We ran GGA-PBEsol on MgZnGa (F-43m) and found that its elastic stiffness coefficient c44 is 31.32 GPa, its Drude ħω_p (rms average over x, y and z) is 7.282 eV, its ρ_0λ averaged over transport directions is 10.40 10⁻¹⁶ Ω m², its VRH Poisson's ratio is 0.294, its longitudinal wave speed c_L in a polycrystal is 4.435 km s⁻¹ and its S-wave velocity of the polycrystalline material is 2.396 km s⁻¹. When Sr2SCl2 (R-3m) is calculated with PET-OMAD-S+D3(BJ) (machine-learned potential), the elastic stiffness coefficient c44 is 13.86 GPa and the VRH Poisson's ratio is 0.278. When TaNb2Si3C6 (P3m1, #156) is calculated with PET-MAD-S 1.6 (machine-learned potential), the elastic stiffness coefficient c44 is 73.82 GPa, the VRH Poisson's ratio is 0.278, the longitudinal wave speed c_L in a polycrystal is 7.634 km s⁻¹, the S-wave velocity of the polycrystalline material is 4.231 km s⁻¹ and the θ_D from elastic constants is 608.7 K. When LaHgSbO (P4/nmm, #129) is calculated with MACE-MPA-0 (machine-learned potential), the elastic stiffness coefficient c44 is 13.44 GPa and the VRH Poisson's ratio is 0.399. When MgYCuZn (F-43m, #216) is calculated with HSE06 hybrid DFT, the elastic stiffness coefficient c44 is 39.21 GPa, the VRH Poisson's ratio is 0.280, the longitudinal wave speed c_L in a polycrystal is 4.561 km s⁻¹, the S-wave velocity of the polycrystalline material is 2.522 km s⁻¹ and the θ_D from elastic constants is 312.0 K. We ran SevenNet-0 (machine-learned potential) on Zr2CrFe3 (R-3m, #166) (remark: not the ground state) and found that its elastic stiffness coefficient c44 is 40.45 GPa, its highest phonon frequency at q = 0 for the cell used in the calculation is 300.8 cm-1, its VRH Poisson's ratio is 0.351, its longitudinal wave speed c_L in a polycrystal is 5.064 km s⁻¹, its S-wave velocity of the polycrystalline material is 2.429 km s⁻¹ and its θ_D from elastic constants is 332.6 K. When NaSrP (P4/nmm, #129) is calculated with PET-OMat-S (machine-learned potential), the elastic stiffness coefficient c44 is 5.21 GPa, the VRH Poisson's ratio is 0.290, the longitudinal wave speed c_L in a polycrystal is 4.055 km s⁻¹, the S-wave velocity of the polycrystalline material is 2.204 km s⁻¹ and the θ_D from elastic constants is 227.6 K. We ran PET-OMat-S (machine-learned potential) on CdTlAsSe (R3m, #160) and found that its elastic stiffness coefficient c44 is 13.85 GPa, its VRH Poisson's ratio is 0.320, its longitudinal wave speed c_L in a polycrystal is 3.136 km s⁻¹, its S-wave velocity of the polycrystalline material is 1.614 km s⁻¹ and its θ_D from elastic constants is 170.9 K. We ran SevenNet-0 (machine-learned potential) on Nb4ZnGaC2 (P-6m2, #187) and found that its elastic stiffness coefficient c44 is 58.15 GPa, its VRH Poisson's ratio is 0.347, its longitudinal wave speed c_L in a polycrystal is 5.346 km s⁻¹, its S-wave velocity of the polycrystalline material is 2.585 km s⁻¹ and its θ_D from elastic constants is 352.2 K. When Ti3Mo2Rh (P4/mmm, #123) is calculated with PET-OMAD-S (machine-learned potential), the elastic stiffness coefficient c44 is 32.35 GPa, the VRH Poisson's ratio is 0.390, the longitudinal wave speed c_L in a polycrystal is 5.305 km s⁻¹, the S-wave velocity of the polycrystalline material is 2.255 km s⁻¹ and the θ_D from elastic constants is 308.1 K. When GaSiO3 (P-31m) is calculated with SevenNet-0 (machine-learned potential), the elastic stiffness coefficient c44 is 33.40 GPa, the VRH Poisson's ratio is 0.302, the longitudinal wave speed c_L in a polycrystal is 6.801 km s⁻¹, the S-wave velocity of the polycrystalline material is 3.622 km s⁻¹ and the θ_D from elastic constants is 525.9 K. We ran PET-OMat-S (machine-learned potential) on LaGaSe2 (R-3m, #166) and found that its elastic stiffness coefficient c44 is 25.08 GPa, its VRH Poisson's ratio is 0.241, its longitudinal wave speed c_L in a polycrystal is 3.471 km s⁻¹, its S-wave velocity of the polycrystalline material is 2.027 km s⁻¹ and its θ_D from elastic constants is 215.6 K. When FePtCu2 (P4mm, #99) is calculated with EAM (force field), the elastic stiffness coefficient c44 is 84.75 GPa, the VRH Poisson's ratio is 0.354, the longitudinal wave speed c_L in a polycrystal is 3.818 km s⁻¹, the S-wave velocity of the polycrystalline material is 1.817 km s⁻¹ and the θ_D from elastic constants is 264.3 K. We ran SevenNet-l3i5 (machine-learned potential) on Ni8B3C (P422, #89) and found that its elastic stiffness coefficient c44 is 52.06 GPa, its VRH Poisson's ratio is 0.367, its longitudinal wave speed c_L in a polycrystal is 6.582 km s⁻¹, its S-wave velocity of the polycrystalline material is 3.017 km s⁻¹ and its θ_D from elastic constants is 492.2 K. We ran PET-OMat-S (machine-learned potential) on Pb3MgS2Se2 (R3m) and found that its elastic stiffness coefficient c44 is 35.94 GPa, its VRH Poisson's ratio is 0.282, its longitudinal wave speed c_L in a polycrystal is 3.477 km s⁻¹, its S-wave velocity of the polycrystalline material is 1.917 km s⁻¹ and its θ_D from elastic constants is 214.3 K. When CdZn4S4Te (R3m) is calculated with Stillinger-Weber (force field), the elastic stiffness coefficient c44 is 28.90 GPa, the VRH Poisson's ratio is 0.328, the longitudinal wave speed c_L in a polycrystal is 5.636 km s⁻¹, the S-wave velocity of the polycrystalline material is 2.850 km s⁻¹ and the θ_D from elastic constants is 336.3 K. We ran GGA-PBEsol on Au3VTe4 (P-43m, #215) and found that its elastic stiffness coefficient c44 is 12.42 GPa, its VRH Poisson's ratio is 0.296, its longitudinal wave speed c_L in a polycrystal is 2.345 km s⁻¹, its S-wave velocity of the polycrystalline material is 1.263 km s⁻¹ and its θ_D from elastic constants is 135.6 K. When Sc3AlO6 (R-3, #148) is calculated with MACE-MPA-0 (machine-learned potential), the elastic stiffness coefficient c44 is 84.19 GPa, the VRH Poisson's ratio is 0.285, the longitudinal wave speed c_L in a polycrystal is 8.580 km s⁻¹, the S-wave velocity of the polycrystalline material is 4.705 km s⁻¹ and the θ_D from elastic constants is 695.3 K. When ordered InP0.6Sb0.4 (I-4m2, #119) is calculated with PET-OMAD-S (machine-learned potential), the elastic stiffness coefficient c44 is 30.24 GPa, the VRH Poisson's ratio is 0.315, the theoretical Vickers hardness (H_v, empirical model) is 3.427 GPa, the longitudinal wave speed c_L in a polycrystal is 4.000 km s⁻¹, the S-wave velocity of the polycrystalline material is 2.079 km s⁻¹ and the θ_D from elastic constants is 226.0 K. We ran GGA-PBEsol on YZr5Al4 (P4/mmm, #123) and found that its elastic stiffness coefficient c44 is 59.51 GPa, its VRH Poisson's ratio is 0.297, its longitudinal wave speed c_L in a polycrystal is 5.357 km s⁻¹, its S-wave velocity of the polycrystalline material is 2.877 km s⁻¹ and its θ_D from elastic constants is 351.7 K. We ran PET-MAD-S 1.6 (machine-learned potential) on Hf4CN2 (I-4m2, #119) and found that its elastic stiffness coefficient c44 is 132.4 GPa, its VRH Poisson's ratio is 0.195, its longitudinal wave speed c_L in a polycrystal is 5.409 km s⁻¹, its S-wave velocity of the polycrystalline material is 3.330 km s⁻¹ and its θ_D from elastic constants is 459.3 K. We ran MACE-MPA-0 (machine-learned potential) on ZrIrGe (P-62m, #189) and found that its elastic stiffness coefficient c44 is 108.1 GPa, its VRH Poisson's ratio is 0.310, its longitudinal wave speed c_L in a polycrystal is 5.184 km s⁻¹, its S-wave velocity of the polycrystalline material is 2.718 km s⁻¹ and its θ_D from elastic constants is 352.7 K. In the lab, ZrIrGe (Pnma) shows a Debye temperature of 374 K (polycrystal, calorimetric, T^3 term of low-temperature specific heat). We ran MACE-MPA-0 (machine-learned potential) on NbVN (P31m) and found that its elastic stiffness coefficient c44 is 58.36 GPa, its VRH Poisson's ratio is 0.361, its longitudinal wave speed c_L in a polycrystal is 6.812 km s⁻¹, its S-wave velocity of the polycrystalline material is 3.175 km s⁻¹ and its θ_D from elastic constants is 462.3 K. When TaTiVN3 (P-6) is calculated with SevenNet-0 (machine-learned potential), the elastic stiffness coefficient c44 is 56.99 GPa, the VRH Poisson's ratio is 0.381, the longitudinal wave speed c_L in a polycrystal is 6.535 km s⁻¹, the S-wave velocity of the polycrystalline material is 2.865 km s⁻¹ and the θ_D from elastic constants is 436.2 K. We ran SevenNet-l3i5 (machine-learned potential) on SbTlF6 (R-3, #148) and found that its elastic stiffness coefficient c44 is 5.56 GPa, its VRH Poisson's ratio is 0.210, its longitudinal wave speed c_L in a polycrystal is 1.331 km s⁻¹, its S-wave velocity of the polycrystalline material is 0.806 km s⁻¹ and its θ_D from elastic constants is 93.33 K. We ran PET-OMat-S+D3(BJ) (machine-learned potential) on ordered Sc0.2Ga0.8N (I-4m2, #119) and found that its elastic stiffness coefficient c44 is 81.91 GPa, its VRH Poisson's ratio is 0.299, its longitudinal wave speed c_L in a polycrystal is 7.037 km s⁻¹, its S-wave velocity of the polycrystalline material is 3.769 km s⁻¹ and its θ_D from elastic constants is 546.4 K. When Ti4WZn3 (P4/mmm) is calculated with PET-OMat-S (machine-learned potential), the elastic stiffness coefficient c44 is 70.05 GPa, the VRH Poisson's ratio is 0.316, the longitudinal wave speed c_L in a polycrystal is 4.968 km s⁻¹, the S-wave velocity of the polycrystalline material is 2.576 km s⁻¹ and the θ_D from elastic constants is 341.9 K. When CuAlTe2 (I-42d, #122) is calculated with PET-OMAD-S (machine-learned potential), the elastic stiffness coefficient c44 is 29.75 GPa, the highest phonon frequency at q = 0 for the cell used in the calculation is 311.1 cm-1, the VRH Poisson's ratio is 0.332, the longitudinal wave speed c_L in a polycrystal is 3.988 km s⁻¹, the S-wave velocity of the polycrystalline material is 2.000 km s⁻¹ and the θ_D from elastic constants is 222.7 K. Experiment gives CuAlTe2 (I-42d) a Debye temperature of 303 K (chalcopyrite). When LiRuBr6 (R-3) is calculated with HSE06 hybrid DFT (remark: not the ground state), the elastic stiffness coefficient c44 is 5.20 GPa, the highest spin magnetic moment among all atomic sites is 1.993 μB, the VRH Poisson's ratio is 0.293, the longitudinal wave speed c_L in a polycrystal is 2.221 km s⁻¹, the S-wave velocity of the polycrystalline material is 1.202 km s⁻¹ and the θ_D from elastic constants is 131.9 K. When ordered Ti0.75Hf0.25Zn (P4/mmm, #123) is calculated with GGA-PBEsol, the elastic stiffness coefficient c44 is 101.0 GPa and the VRH Poisson's ratio is 0.320. We ran PET-OMAD-S (machine-learned potential) on SrMgRh2N2 (P4/mmm, #123) and found that its elastic stiffness coefficient c44 is 25.64 GPa, its VRH Poisson's ratio is 0.315, its longitudinal wave speed c_L in a polycrystal is 5.332 km s⁻¹, its S-wave velocity of the polycrystalline material is 2.771 km s⁻¹ and its θ_D from elastic constants is 369.6 K. When CoAl2 (Fm-3m, #225) is calculated with GGA-PBEsol, the elastic stiffness coefficient c44 is 49.09 GPa, the VRH Poisson's ratio is 0.315, the longitudinal wave speed c_L in a polycrystal is 6.775 km s⁻¹, the S-wave velocity of the polycrystalline material is 3.521 km s⁻¹ and the θ_D from elastic constants is 479.2 K.